Computed values

We ran PBEsol on a monoclinic Ge2 S1 Te1(010) slab in Cm (4.0 Å thick) and found that its electron affinity (EA) is 4.01 eV.
We ran r2SCAN+D3(BJ) on a sheet of InGaSeTe in Cm (1 layer) (remark: doubtful) and found that its electron affinity (EA) is 4.02 eV.
We ran PBE0@PBE on an orthorhombic tantalum(V) nitride(001) slab in Cmcm (10.3 Å thick) and found that its electron affinity (EA) is 2.82 eV.
When a wurtzite boron phosphide(11-20) slab in P6_3mc (11.2 Å thick) is calculated with PBE, the electron affinity (EA) is 4.51 eV.
We ran HSE06@PBE on a β-sodium thioantimonate(001) slab (14.2 Å thick) and found that its electron affinity (EA) is 3.78 eV.
When a sheet of alpha-SnO in P4/nmm (1 layer) is calculated with r2SCAN+rVV10, the electron affinity (EA) is 2.44 eV. Experiment gives SnO (P4/nmm) an electron affinity of 3.8 eV (printed film about 4 nm thick, UPS).
We ran HSE06 on a (11-20)-oriented slab of Al1 In1 N2 (with a thickness of about 8 Å, orientation given in the ordered crystal's own axes) and found that its electron affinity (EA) is 3.86 eV.
We ran PBEsol on an orthorhombic As2 Ni1 Te2 Zn1(100) slab in Pmn2_1 (4.3 Å thick) and found that its electron affinity (EA) is 4.35 eV.
When a monoclinic dicopper tin trisulfide(010) slab (5.8 Å thick) is calculated with PBE, the electron affinity (EA) is 4.81 eV.
When a trigonal S1 Te1 Zn2(11-20) slab in P3m1 (8.1 Å thick) is calculated with HSE03, the electron affinity (EA) is 3.12 eV.
When the (11-20) surface of LaYO3 in P3m1 (3.8 Å film) is calculated with PBE, the electron affinity (EA) is 1.52 eV.
We ran HSE06+D3(BJ) on a trigonal Cd2 Se1 Te1(11-20) slab in P3m1 (8.8 Å thick) and found that its electron affinity (EA) is 3.57 eV.
We ran revTPSS on an orthorhombic cesium lead bromide(010) slab (4.5 Å thick) and found that its electron affinity (EA) is 2.33 eV.
When a hexagonal Li1 Na3 S4(11-20) slab in P-6m2 (10.8 Å thick) is calculated with HSE06@PBE, the electron affinity (EA) is 2.66 eV.
When a tetragonal lanthanum copper oxyselenide(100) slab in P4/nmm (4.1 Å thick) is calculated with PBE+D3, the electron affinity (EA) is 2.86 eV.
We ran rSCAN on an orthorhombic Hg1 Pb3 Se1 Te3(010) slab in Amm2 (6.1 Å thick) and found that its electron affinity (EA) is 4.00 eV.
When a freestanding sheet of indium monosulfide is calculated with PBE+D3(BJ), the electron affinity (EA) is 4.43 eV.
We ran HSE06@PBE on a zinc blende magnesium selenide(110) slab (6.3 Å thick) and found that its electron affinity (EA) is 3.06 eV.
When the (010) surface of TaNbO5 in P21/m (7.7 Å film) is calculated with PBEsol, the electron affinity (EA) is 4.12 eV.
When a freestanding sheet of CdCl2-type nickel chloride in R-3m (N = 3 layers) is calculated with PBE+D3(BJ), the electron affinity (EA) is 5.46 eV.
When a freestanding sheet of rhombohedral Bi1 S3 Sb1 in R3m (N = 3 layers) is calculated with PBE+D3(BJ) (remark: doubtful), the electron affinity (EA) is 5.19 eV.
We ran HSE06@PBE on a wurtzite zinc oxide(10-10) slab (11.2 Å thick) and found that its electron affinity (EA) is 4.69 eV. Measurements on it find an electron affinity of 4.6 eV ((10-10) face).
When an orthorhombic Ag1 Cl3 Li2(010) slab in Immm (7.9 Å thick) is calculated with HSE06, the electron affinity (EA) is 2.16 eV.
When a trigonal Al1 N3 Sc1 Y1(11-20) slab in P3m1 (4.7 Å thick) is calculated with PBE, the electron affinity (EA) is 2.74 eV.
We ran HSE06@PBE on a rhombohedral gallium(III) sulfide(11-20) slab in R-3 (9.3 Å thick) (remark: doubtful: the cells may differ in a second way, such as a distortion that only some of them made, so their differences needn't come from the stated change) and found that its electron affinity (EA) is 4.91 eV.
When a monoclinic arsenic telluride(100) slab (13.9 Å thick) is calculated with PBE, the electron affinity (EA) is 4.29 eV.
We ran HSEsol on a hexagonal Al1 O6 Sc1 Y2(11-20) slab in P-6m2 (3.5 Å thick) and found that its electron affinity (EA) is 1.93 eV.
We ran LDA on a freestanding sheet of rhombohedral P1 S3 Sn1 in R-3 (N = 2 layers) and found that its electron affinity (EA) is 4.21 eV.
We ran RPBE+D3 on the (0001) surface of SnO2 in P3221 (14.6 Å film) and found that its electron affinity (EA) is 5.40 eV. Measurements on SnO2 (P42/mnm) find an electron affinity of 4.8 eV.
When the (11-20) surface of Al2PAs in R3m (6.0 Å film) is calculated with PBE, the electron affinity (EA) is 5.08 eV.
We ran PBE+D3 on a CsGaS2-mC16(001) slab in C2/c (5.5 Å thick) and found that its electron affinity (EA) is 1.89 eV.
When a tetragonal Ga2 In1 P1 Sb2(100) slab in I-4m2 (4.3 Å thick) is calculated with PBEsol, the electron affinity (EA) is 4.22 eV.